Simulation summary

A two-dimensional structure of AlIn2Se3 (P1) (1-layer slab) was studied in r2SCAN+rVV10, where its theoretical smallest direct gap equals 2.523 eV.
Zn substituting for Bi in Bi2Si3O9 (P63/m) (1 in 4) was studied in r2SCAN, where its lattice constant a equals 6.777 Å, its lattice constant c equals 9.589 Å, its mean distance from the doped site to its 3 nearest neighbours equals 1.911 Å and its change in volume per atom equals -1.143 %.
the RhPt4(110) surface (I4/m) (8.7 Å thick film) was studied in LDA (remark: doubtful: it includes the strain energy of another functional's geometry), where its surface energy equals 2.85 J/m².
NbVRu2 (P4/mmm) was studied in LDA (remark: doubtful: it includes the strain energy of another functional's geometry), where its formation energy equals -0.20 eV per atom.
Within PBEsol, ZrAg2Si2 (Fmmm) (remark: doubtful: it relaxed to a cell whose proportions differ from the given one's by over 8%) is found to have a theoretical band gap of 0.00 eV.
A vanadium-on-Ag substitution in L12 Pt3Ag (1 out of 8) was studied in HSE06 (remark: doubtful), where its substitution energy equals -2.39 eV.
A neutral Ga-on-Al antisite (next to 1 N) in Ga2AlNP2 (Cm) (36-atom cell, μi = μi(pure element)) was studied in PET-OMAD-S (machine-learned potential), where its formation energy equals 0.42 eV.
MnTe2 (Cmcm) was studied in PBEsol+DMFT, where its largest lasting moment of a d shell in the paramagnet equals 3.328 μB and its largest instantaneous moment of a d shell equals 3.519 μB.
Mn substituting for Pd (site 2 of 3) in Pd3Bi2S2 (C2/m) (1 in 12) was studied in r2SCAN, where its substitution energy equals -0.12 eV.
LaBiO4 (P21/c) was studied in r2SCANh (remark: doubtful), where its theoretical widest gap near the Fermi level equals 2.188 eV.
Within HSE06, In substituting for Sn in Ca5Sn2Sb (Fmmm) (1 in 8) is found to have a substitution energy of 0.86 eV.
Within r2SCAN, the (100) surface of NdRh2B2C (I4/mmm) (3.8 Å film) is found to have a net magnetic moment of 0.53 μB per atom.
Within SevenNet-0 (machine-learned potential), HfNi6Si6 (P6/mmm) is found to have a formation energy of -0.55 eV per atom.
A Sn-on-Bi substitution in BaBi2Al2O7 (R32) (1 out of 8) was studied in HSE06, where its substitution energy equals 0.33 eV.
Within PBEsol, a Mo-on-Zn substitution in ZnGa2O4 (I41/amd) (1 out of 4) (remark: doubtful: the moment doesn't fit the electron count, so bands are partly filled on this k-mesh) is found to have a net spin moment of the cell of 3.387 μB and a largest spin moment on one atom of 2.560 μB.
A (010) film of Ca2Pt2Cd (about 9 Å thick, with Ni for the outermost Pt) was studied in PBEsol, where its work function equals 3.33 eV.
An In-on-Mn substitution in MgMnHfSe4 (Imma) (1 out of 4) was studied in PBEsol, where its substitution energy equals -0.19 eV.
Mn2RhAuSb2 (P-4m2) was studied in PBEsol (remark: doubtful: the cell and its end members may not have kept one structure), where its energy of mixing from MnRhSb and MnAuSb in the F-43m structure equals -47.19 meV/atom.
The (110) facet of ceria (CeO2) (9.5 Å thick film) was studied in r2SCAN+D4, where its theoretical smallest direct gap equals 1.848 eV. Measurements on bulk CeO2 (cubic fluorite, Fm-3m) find a smallest direct gap of 3.27 eV (powder, UV-vis absorption).
Within r2SCAN, a S-on-O substitution in BaCuO6I (P312) (dopant: S, 2.08%) is found to have a lattice constant a of 5.173 Å, a lattice constant c of 5.818 Å, a mean distance from the doped site to its 2 nearest neighbours of 2.336 Å and a change in volume per atom of 1.112 %.
Within MACE-MPA-0 (machine-learned potential), TiMnGaC (P63mc) (remark: without LO-TO splitting) is found to have a highest zone-center phonon frequency of 543 cm⁻¹.
A Si-on-C substitution in MgHf2C (R-3m) (1 out of 13) was studied in r2SCAN (remark: doubtful), where its substitution energy equals 2.83 eV.
Within r2SCAN, the NbV5W4(110) surface (P4/mmm) (4.3 Å thick film) is found to have a density of states within about 0.2 eV of the Fermi level of 1.431 states/eV per atom.
Within r2SCAN, the Pt10GeSi4(110) surface (C2/m) (10.7 Å thick film) is found to have a work function of 5.06 eV.